{"formula": "NaAlTe2 (sodium aluminum telluride)", "sg": "Pna2_1", "xc": "HSE", "mean atomic volume [A^3/atom]": 34.7}
{"formula": "BaLu2O4 (barium lutetium oxide)", "sg": "Pnma", "xc": "r²SCAN", "mean atomic volume [A^3/atom]": 14.8}
{"formula": "GdAgSn intermetallic", "sg": "P6_3mc", "xc": "r²SCAN", "mean atomic volume [A^3/atom]": 24.2}
{"formula": "BaZrF6 (barium zirconium fluoride)", "sg": "P6_3/m", "xc": "r2SCAN+rVV10", "mean atomic volume [A^3/atom]": 18.1, "observed": "BaZrF6 (Cmme): volume 15.02 Å³/atom (293 K, diffraction)"}
{"formula": "Zr2As (zirconium arsenide)", "sg": "P4/nmm", "xc": "r²SCAN", "mean atomic volume [A^3/atom]": 19.8}
{"formula": "Sc2Co3Si (scandium cobalt silicide)", "sg": "P6_3/mmc", "xc": "GGA-PBE", "mean atomic volume [A^3/atom]": 13.6, "observed": "volume 13.96 Å³/atom (diffraction)"}
{"formula": "Ba4Cu3WO12 (barium copper tungsten oxide)", "sg": "R-3m", "xc": "r²SCAN", "mean atomic volume [A^3/atom]": 13.3}
{"formula": "LuNi2Al", "sg": "F-43m", "xc": "r²SCAN", "mean atomic volume [A^3/atom]": 15.0}
{"formula": "CuAu3S2 (copper gold sulfide)", "sg": "C2/c", "xc": "r²SCAN", "mean atomic volume [A^3/atom]": 22.3}
{"formula": "CaPbF6 (calcium lead fluoride)", "sg": "Fm-3m", "xc": "HSE", "mean atomic volume [A^3/atom]": 20.1}
{"formula": "Ba2I3Br", "sg": "C2/m", "xc": "HSE", "mean atomic volume [A^3/atom]": 55.3}
{"formula": "CaAgUCl6 (calcium silver uranium chloride)", "sg": "P-3", "xc": "r2SCAN+rVV10", "mean atomic volume [A^3/atom]": 22.7}
{"formula": "V5C4P", "sg": "P63/mmc", "case": "no spin", "xc": "GGA-PBE", "mean atomic volume [A^3/atom]": 9.8}
{"formula": "K2ZrSe3", "sg": "Cmc21", "xc": "GGA-PBE", "mean atomic volume [A^3/atom]": 33.6}
{"formula": "La2Pt3Bi intermetallic", "sg": "R-3m", "xc": "GGA-PBE", "mean atomic volume [A^3/atom]": 22.5}
{"formula": "CuCrS2", "sg": "R3m", "xc": "r2SCAN+rVV10", "mean atomic volume [A^3/atom]": 16.1, "observed": "volume 16.35 Å³/atom (300 K, diffraction)"}